According to PET-MAD-S 1.6+D3(BJ) (machine-learned potential), InVN$_2$Cl$_2$ [Cm] (under biaxial strain of -3% in the (100) plane) has a volume per atom of 18.2 Å3/atom.
At the PBE+D3 level, InP [R$\bar{3}$m] shows a bulk modulus B of 56 GPa. In the lab, InP (cubic, F-43m) shows a bulk modulus of 71 GPa.
According to HSE06@PBE, LiCsBr$_2$ [P4/mmm] has a calculated bandgap energy of 3.72 eV.
At the r²SCAN level, CaCr$_4$S$_8$ [R$\bar{3}$m] (magnetic ordering: ferromagnetic) shows a calculated bandgap energy of 0.00 eV.
According to LDA, Sn$_2$SSe$_2$Te [P3m1] (under 4 GPa) has a density of electronic states g(E) within roughly 0.2 eV on either side of the Fermi level of 0.499 states/eV per atom.
According to MACE-MPA-0 (machine-learned potential), Cd$_3$HgSe$_2$Te$_2$ [Pmm2] (under biaxial strain of -3% in the (001) plane) has a ΔE vs. the undeformed cell of 6.984 meV/atom and a direction-averaged in-plane stress σ$_{ip}$ (positive for tension) of -1.115 GPa.
At the HSEsol level, α-cristobalite-like CO$_2$ shows a calculated lowest direct bandgap of 9.090 eV.
According to PBEsol, Mn$_2$Sb [P4/nmm] (remark: not the ground state) has a total magnetic moment per atom of 1.65 μB/atom. Measurements on it find a saturation moment per atom of 0.624 μB.
At the rSCAN level, Ag (under 9 GPa) shows a density of electronic states g(E) within roughly 0.2 eV on either side of the Fermi level of 0.244 states/eV per atom and a mean Fermi speed of 15.10 10⁵ m/s.
According to MACE-MPA-0 (machine-learned potential), W3Mo5N8 [P-6m2] (-2.25% biaxial strain in the (0001) plane) has a volume per atom of 9.6 Å3/atom.
At the PBE level, Ba3Ti2O7 [Fmm2] (+2% biaxial strain in the (001) plane) shows a calculated lowest direct bandgap of 2.306 eV.
According to rev-vdW-DF2, SnMgS$_2$ [P4mm] (under 2 GPa) has a calculated lowest direct bandgap of 0.947 eV.
According to PBEsol, TaWN2 [P-6m2] has a calculated bandgap energy of 0.00 eV.
At the MACE-MPA-0 (machine-learned potential) level, a sheet of VGe2As (-0.5% biaxial strain in its plane) shows a ΔE vs. the undeformed cell of 0.221 meV/atom and a mean normal membrane stress (tension positive) of -0.229 N/m.
According to MACE-MPA-0 (machine-learned potential), NaAlH$_4$ [I$\bar{4}$m2] has an elastic modulus C$_{44}$ of 3.62 GPa, a Poisson's ratio (Hill) of 0.362, a longitudinal acoustic velocity (polycrystalline average) of 5.459 km s⁻¹, a transverse wave speed c$_T$ in a polycrystalline solid of 2.540 km s⁻¹ and a Debye characteristic temperature from elastic data of 374.3 K.
According to r²SCAN, AgIn [P4/mmm] (under biaxial strain of +2% in the (110) plane) has a volume per atom of 20.8 Å3/atom.
At the r²SCAN level, ZrTi$_3$O$_8$ [P2] shows a volume per atom of 10.8 Å3/atom.
At the PBEsol level, PtVSi [P6$_3$/mmc] (under biaxial strain of -0.75% in the (0001) plane) shows a volume per atom of 13.4 Å3/atom.
According to revTPSS, VNbCN [R3m] (remark: doubtful: it includes the strain energy of another functional's geometry) has an E$_{form}$ of -0.84 eV/atom.
At the SevenNet-0 (machine-learned potential) level, fluorite-type SnO$_2$ [Fm$\bar{3}$m] shows a bulk modulus B of 194 GPa. When SnO2 (rutile, P42/mnm) is measured, the bulk modulus is 218 GPa (K' assumed 7).
According to r2SCAN+D3(BJ), InGaPAs [R3m] has a calculated bandgap energy of 0.38 eV.
According to PBEsol, InGa2N3 [Cm] (Cm order with 50% unlike pairs) has a volume per atom of 12.7 Å3/atom.
According to PBEsol, NbN [P63mc] has a volume per atom of 12.8 Å3/atom. Experiment gives NbN (Fm-3m) a volume of 10.57 Å³/atom (diffraction).
At the BLYP+D3 level, Mg$_2$Cd$_2$Zn$_3$O$_7$ [R3m] (under biaxial strain of -2.4% in the (0001) plane) shows a ΔE vs. the undeformed cell of 9.061 meV/atom and a direction-averaged in-plane stress σ$_{ip}$ (positive for tension) of -4.597 GPa.
According to PBEsol, InCuO [Cmme] (under 10 GPa) has an a of 5.982 Å, a unit-cell parameter b of 8.837 Å, a c lattice constant of 3.147 Å, a D$_{calc}$ of 7.759 g/cm^3, a mean nearest-neighbour (NN) spacing of 1.981 Å and a shortest In nearest-neighbour distance of 2.266 Å.
At the PET-OMAD-S+D3(BJ) (machine-learned potential) level, scheelite HfGeO$_4$ (under biaxial strain of +3% in the (001) plane) shows a ΔE vs. the undeformed cell of 26.43 meV/atom and a direction-averaged in-plane stress σ$_{ip}$ (positive for tension) of 13.50 GPa.
According to PBE, Cd$_2$SnMgO$_4$ [Pmm2] (under biaxial strain of -0.8% in the (001) plane) has a ΔE vs. the undeformed cell of 0.632 meV/atom and a direction-averaged in-plane stress σ$_{ip}$ (positive for tension) of -0.766 GPa.
At the r²SCAN level, LiPdGaF$_6$ [P$\bar{3}$1c] (+2% biaxial strain in (0001), no Poisson relaxation) shows a calculated bandgap energy of 0.00 eV.
At the PET-OMAD-S (machine-learned potential) level, CdTe shows an E$_{form}$ of -0.38 eV/atom. As measured, it has a formation enthalpy of -102.6 kJ/mol (298 K).
At the PBEsol+D3(BJ) level, K$_4$SnS$_4$ [P$\bar{4}$3m] (+1.5% biaxial strain in (001), no Poisson relaxation) shows a ΔE vs. the undeformed cell of 1.857 meV/atom and a direction-averaged in-plane stress σ$_{ip}$ (positive for tension) of 0.829 GPa.
At the r2SCAN+D3(BJ)-ATM level, Hg$_2$SSe [P$\bar{4}$m2] shows a bulk modulus B of 56 GPa.
According to PBE, Sc$_2$TaNbN$_4$ [P3m1] (under 7.5 GPa) has a volume per atom of 10.7 Å3/atom.